First-principles data

Compound  Space group  Case  Functional  Theoretical band gap E_g [eV]  experiment
Al3Sb2Bi  I-4m2  -  HSE06@PBE  1.22  -
C₂SiZr  P3m1  -  PBEsol+SOC  1.03  -
NaLiC2  C2/c  -0.75% biaxial strain in the (001) plane  PBE0@PBE  5.45  -
Co2PtNiAs2  P-62m  -  DFT-LDA  0.00  -
MgAgCu intermetallic  Imma  -  r2SCAN meta-GGA  0.00  -
AsBi₄BrO₄  C2/m  -  DFT (PBEsol)  0.00  -
cadmium manganese oxide CdMn₂O₃  C2/m  FM state  rSCAN  0.00  -
Fe₅Ni intermetallic  Cmmm  biaxially strained by +1.5% in the (001) plane  DFT (PBE)  0.00  -
bismuth telluride chloride  P6₃mc  +0.75% [0001] uniaxial strain  HSEsol  1.74  unstrained BiTeCl (polar hexagonal layered, P63mc): band gap 0.7 eV (optical spectroscopy)
Pt3NiGe2Si2  Pm  -  revPBE  0.00  -
TaWCo₆ intermetallic  P6̄m2  -2% [0001] uniaxial strain  MS2  0.00  -
ordered ZnS₀.₅Se₀.₅  P4̄m2  -  DFT (PBE)  1.48  -
YGa2Al3N6  P3m1  +2% biaxial strain in the (11-20) plane  HSE06@PBE  3.00  -
β-quartz germanium oxide  -  -  HSE06@PBE  4.83  GeO2 (rutile, P42/mnm): band gap 4.6 eV (single crystal, spectroscopic ellipsometry)
copper cadmium phosphide CuCd₄P₃  P6̄m2  at 1 gigapascals  LAK  0.00  -
Ga5Sc3N8  P3m1  -  r2SCAN+SOC  2.48  -
strontium scandium hafnium oxide SrSc₂HfO₆  Pmc2₁  -  HSE06 hybrid DFT  5.61  -
strontium titanium nitride SrTiN₂  P4/nmm  at 10 gigapascals  HSE06 hybrid DFT  1.76  SrTiN2 (P4/nmm) at ambient pressure: band gap 1.63 eV (polycrystal, optical absorption edge)
HfPdS4  P2/m  -  DFT (PBEsol)  0.19  -
Na2FeO3  Cmc21  -0.5% biaxial strain in the (001) plane  PW91  0.33  -
wurtzite SiGe  P63mc  -  DFT-LDA  0.25  Si0.5Ge0.5 (alloy, amorphous): optical gap 1.43 eV (film, hydrogenated a-Si,Ge:H, about 50 at.% Ge, magnetron sputtered, Tauc plot)
KI  -  sheet  HSEsol  5.08  -
Al₇As₂N₂P₃  Cm  at 6 gigapascals  HSE06@PBE  1.51  -
Ge₂HfN₈Si₃  C2  -3% (001) biaxial strain, out-of-plane dimension fixed  HSE06@PBE  3.37  -
wurtzite lithium bromide  P6₃mc  -  WC  4.84  LiBr (Fm-3m): band gap 7.6 eV
vanadium tungsten molybdenum silicide VW₂MoSi₈  Cmmm  -  DFT (PBE)  0.00  -
KNbO3  Amm2  -1% uniaxial strain along [100]  SCAN  2.75  -
bismuth indium gallium oxide BiIn₂GaO₆  R3  -  rSCAN  2.09  -
ordered W₀.₅Mo₀.₅O₃  P4mm  -  DFT (PBE)  0.20  -
tungsten monophosphide  I4₁md  +3% strain along [100], no Poisson relaxation  DFT (PBE)  0.00  unstrained WP (B31, Pnma): band gap 0 eV (a metal, no gap)
ordered Pd₂Ge₀.₇₅Si₀.₂₅  Pmm2  -  r2SCAN meta-GGA  0.00  -
zincblende gallium(III) antimonide  F4̄3m  -  PBE0  1.45  band gap 0.7 eV (sphalerite)